First-principles data

## Ge2 Hg1 Te4 Zn1 (space group C2/m)
DFT (r2SCAN) results
mean distance from the Ge site to its 6 nearest neighbours: 2.965 Å

## α-TiPt, +1% biaxial strain parallel to (001)
MACE-MPA-0 (machine-learned potential) results
energy relative to the unstrained cell: 2.885 meV/atom
mean in-plane stress, positive in tension: 2.886 GPa

## BeS (beryllium sulphide) (space group P4<sub>2</sub>/mnm)
TPSS results
theoretical band gap: 3.54 eV
expt.: BeS (F-43m): band gap = 5.5 eV

## LiSr2NS (space group P4/mmm)
CAM-B3LYP results
theoretical band gap: 4.06 eV

## P2 Pd1 Pt1 Y2 (space group P-6m2)
PET-OMat-S (machine-learned potential) results
formation energy: -1.32 eV per atom

## Cd2 Hg1 S2 Se1 (space group Cm)
hybrid DFT (HSE06) results
theoretical band gap: 1.23 eV

## Al4 Nb1 Ru5 (space group P4/mmm)
DFT (r2SCAN) results
density: 8.468 g/cm³
mean distance to the nearest neighbour: 2.603 Å
lattice constant a: 3.043 Å
lattice constant c: 14.96 Å
mean distance from the Nb site to its 8 nearest neighbours: 2.653 Å

## BaCaAlAu2 (space group I-4m2)
DFT (PBEsol) results
lowest optical phonon at the zone centre (negative if imaginary): 32.13 cm⁻¹

## Mg1 Pb6 Se7 (space group I4/mmm)
SevenNet-0 (machine-learned potential) results
formation energy: -0.65 eV per atom

## F6 N1 O2 V1 (space group Cmmm), under an applied pressure of 3 GPa
DSH results
theoretical band gap: 7.90 eV

## Al2 As1 In4 N5 (space group P3m1)
r2SCAN+SOC results
theoretical band gap: 0.00 eV

## Mo1 Ru1 (space group Pmmn)
hybrid DFT (HSE06) results
remark: doubtful: it includes the strain energy of another functional's geometry
formation energy: 0.16 eV per atom

## ordered Sr<sub>0.5</sub>Ca<sub>0.5</sub>F<sub>2</sub> (space group I4<sub>1</sub>/amd)
DFT (LDA) results
formation energy: -4.49 eV per atom

## Co8 Pd1 (space group I4/mmm), +2% biaxial strain parallel to (001)
DFT (r2SCAN) results
volume: 11.5 Å³ per atom

## PdPtAgGa (space group I4/mmm)
DFT (r2SCAN) results
theoretical band gap: 0.00 eV

## ZnCdAl2Ga2O8 (space group C2/m)
DFT (r2SCAN) results
theoretical band gap: 2.52 eV

## W2Mo4C5Si (space group P3m1)
DFT (r2SCAN) results
volume: 11.1 Å³ per atom

## In2 Mn1 (space group P4/mmm)
DFT (LDA) results
density of states within about 0.2 eV of the Fermi level: 0.878 states/eV per atom
mean Fermi velocity: 3.437 10⁵ m/s
spin polarisation near the Fermi level: -27.81 %
largest spin moment on one atom: 2.792 μB

## ordered Al<sub>0.8</sub>Ga<sub>0.2</sub>N (space group R-3m)
vdW-DF results
theoretical band gap: 3.35 eV

## Nb3Te (space group Pm-3n)
DFT (PBEsol) results
lattice constant a: 5.226 Å
density: 9.454 g/cm³
mean distance to the nearest neighbour: 2.690 Å
mean distance from Te to its 12 nearest neighbours: 2.921 Å
expt.: a = 5.261 Å

## Au1 In1 Zr1 (space group F-43m), -1.5% biaxial strain parallel to (111)
vdW-DF3-opt2 results
energy relative to the unstrained cell: 6.962 meV/atom
mean in-plane stress, positive in tension: -3.300 GPa

## Ca1 Ir1 O6 Pt1 (space group P312)
SCAN+rVV10 results
net magnetic moment: 0.33 μB per atom

## Cu2HgGeSe2Te2 (space group Fmm2), +0.8% biaxial strain in the (010) plane
DFT (r2SCAN) results
density of states within about 0.2 eV of the Fermi level: 0.088 states/eV per atom
energy relative to the unstrained cell: 1.051 meV/atom
mean in-plane stress, positive in tension: 0.790 GPa

## Ge1 Mg1 V1 (space group P4/nmm)
PET-MAD-S 1.6 (machine-learned potential) results
lowest optical phonon at the zone centre (negative if imaginary): 132.1 cm⁻¹

## Bi<sub>2</sub>O<sub>2</sub>Te (bismuth oxytelluride) (space group I4/mmm), -0.8% biaxial strain parallel to (110)
DFT (PBEsol) results
volume: 19.7 Å³ per atom

## As1 Cu1 S1 Si1 (space group R3m)
PET-OMAD-S (machine-learned potential) results
formation energy: -0.30 eV per atom

## HfPdAgAl (space group F-43m)
HISS results
lowest optical phonon at the zone centre (negative if imaginary): 100.2 cm⁻¹

## Ti5Ag3 (space group P-4m2)
r2SCAN+SOC results
net magnetic moment: 0.37 μB per atom

## CdMgZnSSe2 (space group Cc)
PBEsol+U results
theoretical band gap: 1.60 eV

## Cl2 F4 In1 Tl1 (space group C2/m)
r2SCAN+D3(BJ)-ATM results
static dielectric constant: 9.2

## Bi1 O5 Sb1 Si1 (space group Cm)
MACE-MPA-0+D3(BJ) (machine-learned potential) results
shear modulus (Hill average): 42.15 GPa
Young's modulus (Hill average): 102.7 GPa
highest zone-centre vibration of the computed cell: 1004 cm⁻¹
energy of mixing from Bi2SiO5 and Sb2SiO5 in the Cmc21 structure: -5.212 meV/atom
Poisson's ratio (Hill average): 0.218
longitudinal speed of sound in a polycrystal: 4.225 km/s

## Ga2 Hf1 Zn1 (space group C2/m)
DFT (r2SCAN) results
volume: 16.2 Å³ per atom